Within DFT-r2SCAN, AgGaO2 in R-3m (cell parameters taken from AgInO2) is found to have a mean NN distance of 2.147 Å and a Ga-site bond length averaged over the 6 nearest neighbours of 2.132 Å. Within PBEsol+D3(BJ), As3Ga2In in P63mc (remark: doubtful: it includes the strain energy of another functional's geometry) is found to have a ΔEf of -0.16 eV/atom. Al2O6SrZr in P4/mmm was studied in DFT-r2SCAN, where its orientationally averaged effective hole mass (harmonic average) equals 0.811 m_0. Measurements on Mg0.5Zn0.5O (alloy, P63mc) find a band gap of 4.5 eV (film). Within HSE06@PBE, ordered Mg0.5Zn0.5O in R-3m (under uniaxial strain of -2% in the [0001] direction) is found to have a calculated direct gap Eg,dir of 4.935 eV. Al2Bi2Ni2O9 in Pbam was studied in PBE+U, where its ΔEf equals -2.00 eV/atom. O8SiSnZn4 in F-43m was studied in SevenNet-0+D3(BJ) (machine-learned potential), where its B0 equals 167 GPa. Measurements on GaAs (F-43m) find a volume of 22.59 Å³/atom (diffraction). Within DFT-PBE, zinc-blende GaAs in F-43m is found to have an average volume per atom of 23.7 Å^3/atom. Experiment gives unstrained CSi (3C, F-43m) a band gap of 2.2 eV (298 K). β-CSi (under biaxial strain of +0.75% in the (110) plane) was studied in GW (G0W0@PBE), where its calculated band gap equals 2.07 eV. Within DFT-PBEsol, HfO4Si in F-43m (under biaxial strain of -1.6% in the (001) plane) is found to have a ΔE vs. the undeformed cell of 2.710 meV/atom and an average in-plane stress (tensile positive) of -1.172 GPa. When AgNaO (I4/mmm) is measured, a = 9.52, c = 4.617 Å (diffraction). AgNaO in I4/mmm (I-4m2 starting geometry) was studied in DFT-r2SCAN, where its crystallographic density Dx equals 4.790 g/cc, its mean NN distance equals 2.148 Å, its unit-cell parameter a equals 9.415 Å, its cell length c equals 4.594 Å and its minimum nearest-neighbour distance for Ag equals 2.064 Å. Within DFT-PBE, Ga3AlO6 in Cm (-1.5% uniaxial strain along [001]) is found to have an average volume per atom of 10.5 Å^3/atom. Within DFT-PBE, HfSnSi2O8 in I-4m2 is found to have a B0 of 198 GPa.